First-principles data

At the RPBE level, CsCl-type BeRh (compare: elements) shows a band gap in RPBE of 0.00 eV.
At the RPBE level, the (010) surface of CoTeSe [Pca21] (slab: large) shows an adsorption energy of COOH by RPBE of -0.08 eV, an adsorption energy of HCOO by RPBE of -0.20 eV and an adsorption energy of COOH less that of HCOO by RPBE of 0.12 eV.
At the r2SCAN with the RPA's correction level, CdPdSb [F4̄3m] shows a mean energy of a set of vacancies with the RPA's correction of 1.28 eV.
At the r2SCAN+rVV10 level, Al₂GaIr₄RbGe [P4/nmm] shows a formation energy of -0.65 eV/atom.
At the r2SCAN+rVV10 level, In3Si4S3 [P-3m1] shows a shear modulus of 26 GPa and a Young's modulus of 64 GPa.
According to r2SCAN, the (010) face of In₈Ge₇O₂₈C [Cm] has a surface energy of 1.25 J/m2.
According to HSE06, Be3N2 [Ia-3] has a calculated band gap of 4.58 eV. Experiment gives Be3N2 (Ia-3) a band gap of 3.8 eV (film, ellipsometry).
At the r2SCAN level, Pt₂Ti₄B₉ [P3m1] (spin-paired calculation) shows a volume of 9.5 Å³/atom.
At the r2SCAN level, L12 FePd3 [Pm-3m] shows a highest zone-centre line's slope with pressure of 2.81 cm⁻¹ per GPa, a highest zone-centre line's Grüneisen parameter of 2.41, a least Grüneisen parameter of a zone-centre line above 50 cm⁻¹ of 2.41, a bulk modulus under hydrostatic pressure of 187 GPa and a highest vibration at Γ, without the longitudinal shift of 218 cm⁻¹.
At the r2SCAN level, Pt₉Ni₃Mg₄ [Pm3̄m] (remark: the magnetic order is undecided) shows a magnetic moment of 0.21 μB/atom.
At the r2SCAN level, the (100) face of ZrPbO₃ [P2₁/c] shows an ionization potential of 4.97 eV.
At the r2SCAN+U level, Ca3VO4 [I4/mmm] shows a density of 3.81 g/cm³ and an energy above competing phases of 59 meV/atom.
According to r2SCAN, NbNaB₂O₆ [Cmc2₁] has a density of 2.33 g/cm³, an energy above competing phases of 57 meV/atom and a cohesive energy of 6.31 eV/atom.
At the HSE06 level, zinc-blende InP [F4̄3m] shows a magnetic moment of 0.00 μB/atom.
According to HSE06, C-type Pr₂O₃ (remark: 4f levels left out) has a calculated band gap of 5.03 eV. Experiment gives Pr2O3 (hexagonal, P-3m1) a band gap of 3.8 eV.
At the HSE06 level, TiPbO₃ [R3̄] shows a calculated band gap of 3.49 eV.